According to AM05, ZrMoN2 in R-3m has a density of states within about 0.2 eV of the Fermi energy of 0.548 states/eV per atom and a Fermi-surface average of v_F of 4.811 10⁵ m/s.
At the PET-OMat-S (machine-learned potential) level, N3NbTaV in P-6, No. 174 (+3% biaxial strain in the (11-20) plane) shows a strain energy per atom of 27.76 meV per atom and a ⟨σ_∥⟩ (tension positive) of 13.07 GPa.
At the SevenNet-0 (machine-learned potential) level, Hf2MgZr in Pmm2, No. 25 shows a formation energy of 0.07 eV/atom.
According to LDA, CHfNNb in P-6m2, No. 187 has a density of states within about 0.2 eV of the Fermi energy of 0.376 states/eV per atom and a Fermi-surface average of v_F of 6.126 10⁵ m/s.
According to HSE06, a sheet of MoS2 (-1.6% biaxial strain in its plane) has an ionisation energy of 6.30 eV.
According to r²SCAN, B3N4Sc in Cm, No. 8 has an average distance from the B site to its 4 nearest neighbors of 1.698 Å.
At the GGA-PBEsol level, a free-standing 2D crystal of BiSbSe2Te shows an ionisation energy of 5.59 eV.
According to PBE+D3(BJ), ordered In0.25Ga0.75S in P3m1, No. 156 (+3% uniaxial strain along [1-100]) has an average lateral strain of -0.751 %.
At the PET-OMAD-S (machine-learned potential) level, cobalt pentlandite (Co9S8) shows a V/N of 13.1 Å^3/atom. In the lab, it shows a volume of 14.39 Å³/atom (diffraction).
At the GGA-PBEsol level, Co2NiSi6 in P-3m1, No. 164 (-0.5% biaxial strain in the (0001) plane) shows a V/N of 12.5 Å^3/atom.
At the GGA-PBEsol level, AgIn in C2/m, No. 12 shows a lowest q = 0 optical phonon frequency ν_opt (minus sign if imaginary) of 65.49 cm⁻¹.
At the GGA-PBEsol level, Hg6S2SeTe3 in P31m, No. 157 (on the lattice of Cd6SeS2Te3) (remark: without LO-TO splitting) shows a highest Γ-point phonon frequency of 257 cm⁻¹.
According to GGA-PBEsol, MgCu2 in Fd-3m (-1.5% biaxial strain in the (111) plane) has a density of states within about 0.2 eV of the Fermi energy of 0.403 states/eV per atom, a strain energy per atom of 4.244 meV per atom and a ⟨σ_∥⟩ (tension positive) of -3.239 GPa.
At the GGA-PBEsol level, ordered Si1.5Ge0.5C in P6_3mc, No. 186 shows a formation energy of 0.19 eV/atom.
According to PBE+D3(BJ), HgGaSeTe in P-6m2 has a formation energy of -0.11 eV/atom.
At the GGA-PBE level, AlAs3Ga2 in Cc, No. 9 shows a calculated band gap E_g of 0.69 eV.